DFT results

formula & space group & case & method & volume [Å³/atom] & experimental value \\
\hline
Li$_{2}$VI$_{3}$F & Immm & - & DFT-HSE06 & 26.7 & - \\
MoPt$_{2}$Ni$_{2}$ & C2/m & - & DFT-r2SCAN & 13.4 & - \\
CaAgZnSi$_{2}$ & I-4m2 & +1.5% (001) biaxial strain & DFT (LDA) & 17.8 & - \\
Ca$_{3}$CoC$_{4}$ & C2/m & +0.5% (100) biaxial strain & DFT-HSE06 & 15.4 & - \\
MoN & P63/mmc & -2.4% biaxial strain in the (11-20) plane & MS-PBEl & 9.7 & unstrained MoN (P63mc): volume 10.01 Å³/atom (diffraction) \\
Na$_{2}$SrGeCl$_{6}$ & R3 & - & DFT-PBEsol & 26.5 & - \\
ScNbO$_{4}$ & C2/m & - & DFT-PBEsol & 13.6 & - \\
Mg2Pd2Al & Immm & +1% uniaxial strain along [001] & DFT-PBEsol & 17.3 & - \\
Ti$_{2}$V$_{2}$CN & Imm2 & - & MACE-MPA-0 (machine-learned potential) & 12.1 & - \\
BiCuSeO & P4/nmm & - & PET-OMAD-S (machine-learned potential) & 16.9 & - \\
Zr$_{4}$GeSi & I422 & -4.5% (100) biaxial strain & DFT-HSE06 & 18.4 & - \\
VTiCN & R3m & external pressure of 7.5 GPa & SevenNet-l3i5 (machine-learned potential) & 9.1 & - \\
BaSrAg$_{2}$P$_{2}$ & P-3m1 & - & N12 & 23.5 & - \\
Sc$_{6}$Zn$_{2}$Al$_{3}$In & I4mm & - & DFT-r2SCAN & 19.5 & - \\
Li$_{2}$SrI$_{4}$ & C2/m & - & DFT-PBEsol & 37.6 & - \\
Ca6SnO8 & Fm-3m & at 4.5 GPa & DFT-PBEsol & 13.7 & - \\
Cs2MgC2O6 & R-3m & - & DFT-HSE06 & 16.9 & - \\
Pd3Si2 & R-3m & - & TM & 14.0 & - \\
CoPt$_{4}$Ni & P4/mmm & [100] axis strained uniaxially by +2.25% & DFT-PBEsol & 13.7 & - \\
MgNbVO$_{2}$F$_{8}$ & Cm & [100] axis strained uniaxially by +2.4% & HSE06+D3(BJ) & 14.9 & - \\
TaW$_{4}$ & R-3m & +1% (11-20) biaxial strain & OFR2 & 16.3 & - \\
Ba2BO3Cl & P-3m1 & - & DFT-r2SCAN & 20.0 & - \\
Ga$_{4}$N$_{2}$PAs & P3m1 & - & DFT-r2SCAN & 16.1 & - \\
TiCu$_{2}$Pd & P4/mmm & - & HISS & 14.4 & - \\
Cs3RbPb4I12 & Pm & - & MACE-MPA-0 (machine-learned potential) & 48.1 & - \\
TaNbPd & P4/nmm & - & SG4 & 16.6 & - \\
CaYPd$_{4}$In$_{2}$ & P-6m2 & - & MACE-MPA-0 (machine-learned potential) & 21.2 & - \\
CaCd2Sb2 & P-3m1 & - & DFT (LDA) & 26.7 & volume 28.44 Å³/atom (diffraction) \\
CsH$_{2}$N & Cm & - & vdW-DF2 & 19.9 & - \\
MgZnO2 & P4/mmm & -1.5% uniaxial strain along [110] & BEEF-vdW & 10.0 & - \\
zincblende InP & - & - & Vashishta (force field) & 25.3 & volume 25.27 Å³/atom (diffraction) \\
Rb$_{2}$AsPS$_{4}$ & P1 & - & DFT (LDA) & 28.4 & - \\